NiPtCoMn (Pmmm)
functional: PET-OMat-S (machine-learned potential)
volume per atom: 12.5 Å³/atom

Nb6AlIn (Pm-3)
functional: mBEEF
volume per atom: 17.6 Å³/atom

VFe5 (Cmmm)
functional: PET-OMat-S (machine-learned potential)
volume per atom: 11.7 Å³/atom

SnZnLu (P63/mmc)
functional: r2SCAN meta-GGA
volume per atom: 21.2 Å³/atom

Mo2Zr5 (I4/mmm)
functional: HSE03
volume per atom: 20.8 Å³/atom

A15 Zr3Au (Pm-3n), -3% biaxial strain in the (110) plane
functional: EAM (force field)
volume per atom: 22.7 Å³/atom
lab value: unstrained Zr3Au (Pm-3n): volume = 20.64 Å³/atom (diffraction)

GaCuSi2O6 (R3), -1% biaxial strain in the (0001) plane
functional: DFT-LDA
volume per atom: 8.6 Å³/atom

GaCo3 (Fm-3m)
functional: LAK
volume per atom: 12.2 Å³/atom

vanadium tetrafluoride (P21/c), spins alternating (001) planes
functional: rev-vdW-DF2
volume per atom: 12.6 Å³/atom
lab value: VF4 (P21/c): volume = 12.83 Å³/atom (diffraction)

Sc2In3N5 (C2/m), +2% uniaxial strain along [001]
functional: r2SCAN meta-GGA
volume per atom: 12.4 Å³/atom

Al3GaO4 (C2), +2% biaxial strain in the (001) plane
functional: PET-OMat-S (machine-learned potential)
volume per atom: 13.7 Å³/atom

ZnPt4Ru (P4/mmm)
functional: DFT (PBEsol)
volume per atom: 14.4 Å³/atom